First-principles data

At the optB88-vdW level, Ni3Cu3Sn2 (Amm2) (remark: doubtful: it includes the strain energy of another functional's geometry) shows a formation energy per atom of 0.0 eV per atom.
According to PBE, Cs2RbBiF6 (Fm-3m, No. 225) (+0.8% (001) biaxial strain) has an E(ε) − E(0) of 0.643 meV atom⁻¹ and a mean in-plane stress σ_∥ (positive = tensile) of 0.474 GPa.
At the r2SCAN level, Al2PAs (P-4m2, No. 115) shows a volume of 22 Å^3/atom.
According to r2SCAN, In4PAsSb2 (R3m) (-1% biaxial strain in the (0001) plane) (remark: doubtful) has a DOS within ~0.2 eV of E_F of 0.029 states/eV per atom.
At the LAK level, W3ReS2Se6 (Pm, No. 6) shows a DOS within ~0.4 eV of E_F of 0.203 states/eV per atom.
According to PET-MAD-S 1.6 (machine-learned potential), Cs2AuSbCl6 (P4/mmm, No. 123) (remark: without LO-TO splitting) has a top zone-centre optical mode of 238 cm^-1.
According to rSCAN, Ca2ZrPbO6 (P4/mmm, No. 123) (remark: doubtful: it includes the strain energy of another functional's geometry) has a formation energy per atom of -2.6 eV per atom.
According to SevenNet-l3i5 (machine-learned potential), AuCu5Sn6 (C2/m, No. 12) (uniaxial strain ε = +1% along [100]) has a volume of 20 Å^3/atom.
At the PBE level, Hf2Ti2C3N (R3m, No. 160) (uniaxial strain ε = -1.6% along [1-100]) shows a mean ε_trans of 0.332 %.
At the PET-OMat-S (machine-learned potential) level, VTaNbC3 (Cm) shows a volume of 11 Å^3/atom.
At the PBEsol level, MgO (P4_2/mnm, No. 136) shows a calculated direct gap E_g,dir of 3.381 eV. When MgO (magnesia, Fm-3m) is measured, the band gap is 7.8 eV.
At the r2SCAN level, SnSiGe2 (P-4m2, No. 115) (uniaxial strain ε = +2.4% along [001]) shows a calculated E_g of 0.2 eV.
At the LDA level, Cs2AgYCl6 (Fm-3m) (-1% biaxial strain in the (001) plane) shows a volume of 28 Å^3/atom.
At the GLLB-SC level, CdZn2S2Se (Imm2, No. 44) shows a m_e* of 0.16 m_e.
According to EAM (force field), Co3Fe (Pm-3m, No. 221) has a volume of 11 Å^3/atom.
At the PET-OMAD-S (machine-learned potential) level, CsCl-type YCu shows a volume of 20 Å^3/atom.
At the PBEsol level, wurtzite AlN (+1.5% (0001) biaxial strain) shows a calculated E_g of 3.8 eV. Measurements on unstrained AlN (2H, P63mc) find a band gap of 6.2 eV (300 K).
According to PBE, LaLuO3 (Pnma) (-1.5% uniaxial strain along [010]) has a volume of 15 Å^3/atom.
At the PBE level, Ca2ZnN2 (I4/mmm, No. 139) (uniaxial strain ε = -2.4% along [110]) shows an E(ε) − E(0) of 3.936 meV atom⁻¹ and an applied uniaxial stress (σ > 0 for tension) of -3.369 GPa.
According to r2SCAN, PbZnTe2 (R-3m, No. 166) has a DOS within ~0.2 eV of E_F of 0.130 states/eV per atom.
According to PBEsol, Ba3Sn2TiO9 (P4/mmm) (+1.6% biaxial strain in the (100) plane) has a volume of 14 Å^3/atom.
According to GFN1-xTB (tight binding), rock-salt InP (Fm-3m, No. 225) has a modulus of rigidity (Hill average) of 52.20 GPa, a Hill Young's modulus E_H of 133.7 GPa, a ΔE relative to the ZB phase of -8.41 meV atom⁻¹, a VRH Poisson's ratio of 0.280, a longitudinal wave velocity of the polycrystalline aggregate of 5.322 km/s and a transverse sound velocity v_t of the polycrystalline aggregate of 2.941 km/s. In the lab, InP (F-43m) shows a shear modulus of 34.3 GPa (isotropic average of measured elastic constants), a Young's modulus of 89 GPa and a longitudinal speed of sound of 5.13 km/s. In the lab, InP (zincblende, F-43m) shows a Poisson's ratio of 0.369 (single crystal, 300 K, stress and transverse strain within {111} plane, from measured elastic constants, ultrasonic wave velocities) and a transverse speed of sound of 3.103 km/s (300 K, one of two shear modes).
According to PBEsol, cubic Laves phase EuAl2 has a net spin moment of 2.3 μB per atom.
According to GFN1-xTB (tight binding), fcc Pd (at 5 GPa) has a volume of 15 Å^3/atom. Experiment gives Pd (Fm-3m) at ambient pressure a volume of 14.75 Å³/atom (diffraction).